Within DD-RSH-CAM, CaC2N2Se2 in C2/c is found to have a calculated band gap of 5.23 eV.

Within DD-RSH-CAM, CdTa2O6 in Imm2, No. 44 is found to have a calculated band gap of 5.20 eV.

Hf2V3Pt in R-3m, No. 166 was studied in OFR2, where its calculated band gap equals 0.00 eV.

WNb6Pd in I4/mmm, No. 139 was studied in r2SCAN meta-GGA, where its calculated band gap equals 0.00 eV.

Within PBEsol+DMFT, NbVN2 in Imm2, No. 44 (-1.2% uniaxial strain along [001]) is found to have a calculated band gap of 0.00 eV.

Ti4C2PS in P-6m2 was studied in HSEsol, where its calculated band gap equals 0.00 eV.

tetragonal BaPbO3 in I4/mcm, No. 140 was studied in SCAN (remark: doubtful: the gap is so narrow that the bands may be crossed or inverted), where its calculated band gap equals 0.06 eV.

ScSbO4 in P2_1/c, No. 14 was studied in DSH, where its calculated band gap equals 5.31 eV.

Within DD-RSH-CAM, Mg2SiGeAs4 in I-4, No. 82 is found to have a calculated band gap of 1.94 eV.

TeCl3 in Cm, No. 8 (at 2 GPa) was studied in HSE06+D3, where its calculated band gap equals 3.68 eV.

KTaAs2 in I-42d, No. 122 (+0.8% biaxial strain in the (001) plane) was studied in HSE06 hybrid DFT, where its calculated band gap equals 1.00 eV.

ordered GeS0.5Te0.5 in Cm, No. 8 (+0.5% biaxial strain in the (100) plane) was studied in B3PW91, where its calculated band gap equals 1.31 eV.

TaNiSi in F-43m, No. 216 (at 5 GPa) was studied in HSE06 hybrid DFT, where its calculated band gap equals 0.00 eV.

ordered GaP0.8As0.2 in Imm2, No. 44 was studied in DFT (PBEsol), where its calculated band gap equals 1.32 eV. In experiments on GaP0.8As0.2 (alloy, F-43m), the band gap is 2.2 eV (300 K).

Within HSE06 hybrid DFT, Ca3Sb2S4Te2 in R-3m, No. 166 is found to have a calculated band gap of 1.55 eV.

Within PBEsol+D3(BJ), Be2Cd2STe3 in Pmm2, No. 25 is found to have a calculated band gap of 1.05 eV.

Within PBEsol+DMFT, Ni2PtAg3Bi6 in R-3, No. 148 (+0.5% biaxial strain in the (0001) plane) is found to have a calculated band gap of 0.00 eV.

Ga2Sc3N5 in R3m was studied in HSE12+SOC, where its calculated band gap equals 3.68 eV.

Within DFT (PBEsol), Sc2CuSn in P4/mmm, No. 123 is found to have a calculated band gap of 0.00 eV.

KAsF4 in C2, No. 5 (+0.75% biaxial strain in the (001) plane) was studied in HISS, where its calculated band gap equals 7.01 eV.

InS in R-3m, No. 166 was studied in PBEsol+D3, where its calculated band gap equals 0.73 eV. When InS (β, orthorhombic, Pnnm) is measured, the band gap is 2.07 eV (indirect).

Within r2SCAN+D3(BJ)-ATM, Cs6OTe2 in P-3m1 is found to have a calculated band gap of 2.19 eV.

AgHg2ScSe4 in I-42m, No. 121 was studied in HSE06 hybrid DFT, where its calculated band gap equals 1.49 eV.

baddeleyite-type TiO2 in P21/c (+3% biaxial strain in the (001) plane, other dimensions held) was studied in B3PW91, where its calculated band gap equals 4.19 eV. As measured, TiO2 (TiO2(B)) has a band gap of 3.0 eV (n-type).